Within HSE06, ThTiO4 (I41/amd) is found to have a calculated band gap of 5.51 eV. Tl3AsO4 (Imm2) was studied in HSE06, where its calculated band gap equals 3.25 eV. Within HSE06, KPt2S3 (R-3m) is found to have a calculated band gap of 2.12 eV. Cd2OF2 (P-4m2) was studied in r2SCAN+D4, where its calculated band gap equals 0.81 eV. LiMgPdSi (F-43m) was studied in r²SCAN, where its calculated band gap equals 0.00 eV. Within HSE06, AgCuI2 (F-43m) is found to have a calculated band gap of 2.47 eV. Within r²SCAN, Ti2AlSi3 (Amm2) is found to have a calculated band gap of 0.00 eV. Within HSE06, monoclinic SrNb2O6 is found to have a calculated band gap of 4.53 eV. When it is measured, the band gap is 4.18 eV (powder, UV-vis diffuse reflectance absorption edge).